Crystal, Space group, Case, experiment, Method, Remark, Result
MoAg2O4, "Fd-3m, no. 227", -, "optical gap = 3.38 eV (the highest of five samples, the lowest being 3.30 eV, at an unstated temperature, by diffuse reflectance, on a powder)", DD-RSH-CAM, -, calculated E_g 4.7 eV
Cd2Zn2SeTe3, C2, "I substituting for Te (site 1 of 2), 1 in 12", -, DFT-r2SCAN, -, substitution energy 1.1 eV
In4NAs3, P21, "neutral In vacancy (site 4 of 4), 32-atom cell, from the pure elements", -, SCAN+rVV10, doubtful: it includes the strain energy of another functional's geometry, E_form 1.5 eV
Al6Ge5, R-3c, "Cr substituting for Al, 1 in 24", -, DFT-r2SCAN, -, a-axis length 11.46 Å; c 11.66 Å; avg. dopant–NN distance (5 neighbors) 2.692 Å; relative variation of the volume per atom -0.221 %
Y4SiSe3, I4/mmm, -, -, DFT-r2SCAN, -, a-axis length 5.778 Å; c 11.64 Å
VBaO3Cl, "Pnma, no. 62", -, -, DFT-HSE06, -, a-axis length 10.54 Å; lattice parameter b 5.259 Å; c 7.443 Å
MoWPt2, C2/m, -, -, BLYP, -, density of states within about 0.4 eV of the Fermi energy 0.661 states/eV per atom
NiCr4V5, "P4/mmm, no. 123", -, -, DFT-r2SCAN, -, a-axis length 2.909 Å; c 14.33 Å; mass density 7.143 g/cm^3; mean NN distance 2.490 Å; minimum atomic pair distance r_min 2.453 Å